compound & symmetry & case & method & remark & volume [Å³/atom] & expt. \\
\hline
Hf$_{2}$Ti$_{7}$ & No. 38 & uniaxial strain ε = +2% along [100] & DFT-LDA & - & 17.2 & - \\
CoNi$_{3}$Ge$_{2}$Si$_{2}$ & No. 99 & uniaxial strain ε = +0.8% along [001] & SevenNet-0 (machine-learned potential) & - & 12.4 & - \\
bcc Fe & Im-3m & - & DFT (PBE) & - & 11.4 & volume 11.64 Å³/atom (10 K, diffraction) \\
SnSi$_{5}$C$_{6}$ & No. 156 & pressurized to 15 GPa & GFN1-xTB (tight binding) & - & 10.9 & - \\
FeMn$_{3}$ & No. 221 & - & AM05 & doubtful & 10.2 & - \\
antifluorite Mg2Ge & Fm-3m & - & revTPSS & - & 20.9 & - \\
WTaO$_{4}$ & No. 119 & optimized at 12 GPa from an initial I-4m2 cell & DFT (PBE) & - & 10.7 & - \\
GaAsP$_{2}$Se$_{6}$ & No. 4 & under biaxial strain of -2% in the (100) plane & PET-OMat-S (machine-learned potential) & - & 26.7 & - \\